HSE06@PBE gives MgO2Zn (P3m1) ([11-20] axis strained uniaxially by -2.4%) a calculated smallest direct gap of 3.416 eV. Measurements on MgO2Zn (alloy, P63mc) find a band gap of 4.5 eV (film). GW (G0W0 from PBE) gives lanthanum lutetium oxide (LaLuO3) (P3m1) ([11-20] axis strained uniaxially by +0.75%) (remark: doubtful: the k-points may have missed a band edge, or a crossing of bands) a calculated smallest direct gap of 5.411 eV. Experimentally, unstrained LaLuO3 (perovskite, Pnma) has an optical gap of 5.6 eV. HSE06 gives YGaAlN3 (P3m1) (on the lattice of InGaAlN3) a calculated smallest direct gap of 3.245 eV. HSEsol gives cubic cesium lead tribromide (+1.5% [001]/[110] shear strain) a calculated smallest direct gap of 2.351 eV. PBE gives a two-dimensional (2D) nanosheet of Ge2SSe a calculated smallest direct gap of 1.046 eV. HSE06 gives willemite-II silicon nitride a calculated smallest direct gap of 5.665 eV. In the lab, Si3N4 (γ, spinel, Fd-3m) shows a band gap of 5.05 eV. HSE06@PBE gives As2Ga3P (Imm2) a calculated smallest direct gap of 1.340 eV. HSE06@PBE predicts that CO8Sn3 (C2) has a calculated smallest direct gap of 3.549 eV. LAK predicts that MgS3Zn2 (Imm2) has a calculated smallest direct gap of 3.629 eV. PW91 predicts that alpha-lithium metaaluminate has a calculated smallest direct gap of 6.996 eV. r2SCAN0 predicts that CdS (P63mc) (on the lattice of CdSe) has a calculated smallest direct gap of 2.685 eV. In experiments on unstrained CdS (wurtzite, P63mc), the band gap is 2.45 eV. PBEsol predicts that titanium orthosilicate (TiSiO4) (Cmmm) (pressure: 5 GPa) has a calculated smallest direct gap of 1.045 eV.